DFT results

[DFT-HSE06] O3-RhNaO2 (R-3m), +0.75% biaxial strain parallel to (0001): calculated smallest direct gap = 3.474 eV [expt.: unstrained RhNaO2 (R-3m): band gap = 1.8 eV (298 K, UV-vis diffuse reflectance)]